DFT results

| crystal | symmetry | system | experiment | functional | remark | result |
|---|---|---|---|---|---|---|
| tetragonal AgIn2AsS2 | #119 | - | - | PET-MAD-S 1.6+D3(BJ) (machine-learned potential) | - | elastic stiffness coefficient c44 15.27 GPa; ν_VRH 0.385; polycrystalline longitudinal sound velocity 3.817 km/s; transverse acoustic velocity v_T in polycrystalline form 1.649 km/s; θ_D from elastic constants 188.7 K |
| delafossite AgAlO2 | R-3m | -1.5% uniaxial strain along [11-20] | unstrained AgAlO2 (P63/mmc): volume 11.09 Å³/atom (diffraction) | hybrid DFT (HSE06) | - | volume per atom 10.9 Å³/atom |
| β-acetonitrile (C2H3N) | - | - | a = 6.187, b = 5.282, c = 7.887 Å (206 K, diffraction, on the paper's own axes) | HSE06+D3 | - | lattice parameter b 5.202 Å; c-axis lattice parameter 7.740 Å; crystal density 1.129 g cm⁻³; avg. NN distance r_NN 1.112 Å; shortest N nearest-neighbour distance 1.155 Å; largest N–ligand distance in the first coordination shell 1.155 Å |
| monoclinic K2AuCuSe2 | #12 | -1.5% biaxial strain in the (010) plane | - | DFT (PBEsol) | - | volume per atom 30.2 Å³/atom |
| rhombohedral CaGeSe2O8 | #166 | - | - | DFT (LDA) | - | electron effective mass 0.43 m₀ |
| tetragonal Mg3BN3 | #123 | +1.5% uniaxial strain along [001], other dimensions held | - | DFT (LDA) | - | calculated lowest direct bandgap 0.681 eV |
| cubic K3AlF6 | #225 | -1% biaxial strain in the (001) plane | - | evGW@r2SCAN | - | calculated lowest direct bandgap 11.94 eV |
| InBN2 | P3m1 | on the lattice of GaBN2 | - | DFT (r2SCAN) | - | calculated energy band gap 1.93 eV |
| tetragonal Hf3MoC4 | #139 | - | - | PET-MAD-S 1.6 (machine-learned potential) | - | volume per atom 11.8 Å³/atom |
| tetragonal FePdAl2 | #123 | on the lattice of FeNiAl2 | - | DFT (PBEsol) | - | avg. NN distance r_NN 2.430 Å; mean bond length between the Pd site and its 14 nearest neighbours 2.676 Å |
| monoclinic Ag2CdSiSe2Te2 | #5 | - | - | hybrid DFT (HSE06) | - | heat of formation -0.37 eV per atom |
| orthorhombic AuAgPdSn | #40 | on the lattice of AuCuPdSn | - | DFT (r2SCAN) | - | electronic density of states near the Fermi level (within about 0.2 eV) 0.341 states/eV per atom |
| Nb3V2Te4 | Cm | - | - | DFT (PBEsol) | - | electronic density of states near the Fermi level (within about 0.2 eV) 0.755 states/eV per atom |
| rhombohedral La6UO12 | #148 | +1.5% biaxial strain in the (0001) plane | - | r2SCAN+SOC | doubtful | directionally averaged hole effective mass (harmonic mean) 3.620 m₀ |
| monoclinic SrCaPd2Al4Si2 | #5 | +2.4% biaxial strain in the (100) plane | - | hybrid DFT (HSE06) | doubtful | elastic strain energy 9.689 meV/atom |
| monoclinic Hg3Zn2CdSe3Te3 | #8 | - | - | HSE12s | - | calculated lowest direct bandgap 0.520 eV |